rhombohedral LuFe2O4 [No. 166] by AM05 => lattice constant a 3.392 Å, lattice constant c 24.947 Å [observed: a = 3.433, c = 25.227 Å (rhombohedral layered LuFe2O4, ceramic, hexagonal setting, X-ray diffraction)]
orthorhombic KIn(TeO3)2 [No. 62], at the r²SCAN equilibrium geometry by G0W0@r2SCAN => calculated band gap 5.04 eV
rock-salt rubidium iodide [No. 225] by LDA => static dielectric constant 4.9 [observed: static permittivity = 5 (NaCl type)]
L21 Rh2CuSn by BEEF-vdW => volume 15.3 Å³/atom [observed: volume = 14.51 Å³/atom (diffraction)]
skutterudite PrRu4P12 by r2SCAN+D4 => isotropic shear modulus 113 GPa, isotropic Young's modulus 279 GPa, isotropic Poisson's ratio 0.240, elastic constant C11 326 GPa, elastic constant C12 105 GPa, elastic constant C13 105 GPa
YAG (Y3Al5O12) [Ia-3d] by LAK => volume 11.0 Å³/atom [observed: volume = 10.82 Å³/atom (296 K, diffraction)]
hexagonal RbSc(SeO3)2 [No. 186] by revPBE+D3 => volume 17.0 Å³/atom [observed: volume = 16.57 Å³/atom (298 K, diffraction)]
sphalerite-type cuprous fluoride by rev-vdW-DF2 => lattice constant a 4.834 Å
tetragonal thorium oxide sulfide [No. 129], at the r²SCAN equilibrium geometry by HISS => calculated least direct gap 2.52 eV [observed: band gap = 2.22 eV (single crystal, single-crystal optical absorption)]
FeAl [Pm-3m] by r2SCAN0 => spin moment of Fe 2.95 μB [observed: ordered moment = 0 μB (for Fe)]
tetragonal spinel lithium zinc niobate by PBE0 => calculated least direct gap 5.54 eV
PrAlO3 [R-3c] by r2SCANh => volume 10.7 Å³/atom [observed: volume = 10.78 Å³/atom (diffraction)]
WOF4 [P-1] by rev-vdW-DF2 => calculated band gap 4.38 eV
tetragonal PbTiO3 [P4mm] by BEEF-vdW => calculated band gap 2.06 eV
YCo3B2 [P6/mmm] by MS2 => volume 10.7 Å³/atom [observed: volume = 11.18 Å³/atom (diffraction)]
AlB2-type zirconium boride by BLYP => formation energy -0.90 eV/atom [observed: formation enthalpy = -76.7 kcal/mol (reference value adopted for thermochemical estimates)]
tetragonal dodecacalcium hepta-aluminate [No. 82], at the r²SCAN equilibrium geometry by G0W0@PBE => calculated least direct gap 3.88 eV [observed: Ca12Al14O33 (C12A7, I-43d): band gap = 7.0 eV]
L12 CoPt3 by optB86b-vdW => formation energy -0.05 eV/atom
triclinic Pb2V2O5(SeO3)2 [No. 2] by MS2 => formation energy -1.59 eV/atom
tetragonal Na3WO4Cl [No. 129], at the r²SCAN equilibrium geometry by DD-RSH-CAM with spin-orbit coupling => calculated band gap 8.77 eV
orthorhombic PbFeO(BO3) [No. 62] by PBE+D3 (remark: D3 may have made this false; in its own antiferromagnetic order) => magnetic moment 0.00 μB/atom
Mn2Al3Si3O11(OH)3 [P21/m] by GGA-PBEsol => isotropic shear modulus 77.4 GPa, isotropic Young's modulus 196 GPa, isotropic Poisson's ratio 0.266, elastic constant C11 218 GPa, elastic constant C12 92.6 GPa, elastic constant C13 83.6 GPa
columbite cobalt(II) niobate by HSE06+D3 (remark: D3 may have made this false) => static dielectric constant 22.8 [observed: static permittivity = 18.4 (298 K, component 11, at 5-500 kHz)]
FeTe2O5Br [P21/c] by revPBE (remark: it relaxed far from the starting structure) => lattice constant a 17.388 Å, lattice constant b 6.756 Å, lattice constant c 15.138 Å, cell angle β 102.95 degrees